At the r2SCAN level, MgLi2SiTe4 (space group I-42m) (-2% uniaxial strain along [100]) shows a lattice parameter c of 12.70 Å, a crystal density of 3.957 g cm⁻³, a mean nearest-neighbour distance of 2.615 Å, a minimum first-shell coordination distance d_min of Li of 2.728 Å, a maximum distance from Li to its first-shell neighbors of 2.732 Å and an average strain perpendicular to the loading direction of 0.816 %. At the r2SCAN level, Cd4ZnS2Se3 (space group #160) shows a mean atomic volume of 26.2 A^3/atom. According to HSE06, Pd2Pt8WCr (space group #69) has a formation energy per atom of -0.21 eV per atom. According to PET-OMAD-S (machine-learned potential), Y3MgN (space group #221) has a softest optical mode frequency at q = 0 (negative if unstable) of 123.5 cm-1. According to r2SCAN, Rh2As2SeS (space group #6) has a mean atomic volume of 17.6 A^3/atom. At the MS1 level, AlIn4N2Sb3 (space group #160) shows a theoretical bandgap of 0.00 eV. According to PBE0, Ca4OS3 (space group #31) (under +2.4% shear between [100] and [010]) (remark: without LO-TO splitting) has a highest optical phonon frequency at Γ of 379 cm-1. At the GFN1-xTB (tight binding) level, Ge6SiC (space group #160) (uniaxially strained by +1% along [0001]) shows an electronic DOS in a window of about ±0.2 eV centered on the Fermi energy of 0.125 states/eV per atom, a strain energy per atom of 0.783 meV per atom and a uniaxial stress (tension positive) of 1.214 GPa. According to PBEsol, Co3Pt2 (space group #166) has a mean atomic volume of 12.6 A^3/atom. At the LDA level, Ga3InTe3Se (space group #156) ((0001) plane strained biaxially by -1.5%) shows a strain energy per atom of 3.966 meV per atom and an average in-plane stress (σ_xx + σ_yy)/2 (tensile > 0) of -1.482 GPa. At the r2SCAN level, MoLa6O12 (space group #148) shows a softest optical mode frequency at q = 0 (negative if unstable) of 83.94 cm-1, a mean electronic dielectric constant ε_∞ of 4.581, a directionally averaged long-wavelength refractive index of 2.140 and a birefringence n_∥ − n_⊥ relative to the optic axis of -0.070. According to BEEF-vdW, In5Ge (space group Cmmm) has a mean atomic volume of 27.3 A^3/atom. At the PBEsol level, BaIr2Cu (space group R3m) (-3.6% biaxial strain in the (0001) plane) shows an electronic DOS in a window of about ±0.2 eV centered on the Fermi energy of 0.946 states/eV per atom, a Fermi velocity averaged over the Fermi surface of 2.913 10⁵ m/s, a strain energy per atom of 72.03 meV per atom and an average in-plane stress (σ_xx + σ_yy)/2 (tensile > 0) of -14.98 GPa. According to GW (G0W0 from HSE06), Ga2Al2P3Sb (space group R3m) has a theoretical bandgap of 1.27 eV. According to r2SCAN, PbZnCd2Se2Te2 (space group Cm) has a formation energy per atom of -0.57 eV per atom. At the HSE06 level, LaLuCo2Si2 (space group Imma) shows a mean atomic volume of 18.5 A^3/atom. According to PBEsol, RbBe2F5 (space group C2) (remark: without LO-TO splitting) has a highest optical phonon frequency at Γ of 951 cm-1. At the SevenNet-0 (machine-learned potential) level, hcp gold (uniaxially strained by -1% along [11-20]) (remark: without LO-TO splitting) shows a highest optical phonon frequency at Γ of 108 cm-1. According to r2SCAN+rVV10, orthorhombic germanium selenide has a crystal density of 5.298 g cm⁻³, a mean nearest-neighbour distance of 2.555 Å, an a of 11.01 Å, a lattice parameter b of 3.804 Å, a lattice parameter c of 4.538 Å and a mean distance between the germanium site and the 3 closest atoms of 2.559 Å. Experimentally, GeSe (Pnma) has a density of 5.6 g/cm³ and a = 10.842, b = 3.839, c = 4.395 Å (295 K, powder XRD, on the paper's own axes). According to EV93, ZrSi2C3 (space group #44) has a reciprocal of the direction-averaged inverse hole effective mass of 0.840 m₀. According to HSE06, TaNi5 (space group Cmmm) (-2.25% biaxial strain in the (001) plane, other dimensions held) has an electronic DOS in a window of about ±0.2 eV centered on the Fermi energy of 0.416 states/eV per atom, a strain energy per atom of 19.16 meV per atom and an average in-plane stress (σ_xx + σ_yy)/2 (tensile > 0) of -12.64 GPa. According to optB86b-vdW, A15 Nb3Si (space group #223) has a mean atomic volume of 16.7 A^3/atom. Experiment gives Nb3Si (Pm-3m) a volume of 18.79 Å³/atom (diffraction). At the PBEsol level, Mo4TaNb (space group #35) (remark: without LO-TO splitting) shows a highest optical phonon frequency at Γ of 257 cm-1. According to GW (G0W0 from HSE06), GaIn2P2Sb (space group #119) (under an applied pressure of 1 GPa) has a theoretical direct band gap of 1.034 eV.